Calculated properties

## Al4Zr3C6 [R-3m, rhombohedral]
GGA-PBEsol results
volume: 12.0 Å3/atom
experimental value: Al4Zr3C6 (R3m): volume = 11.97 Å³/atom (diffraction)

## CoSb6Te2 [P-62m, hexagonal]
r²SCAN results
formation enthalpy: 0.28 eV per atom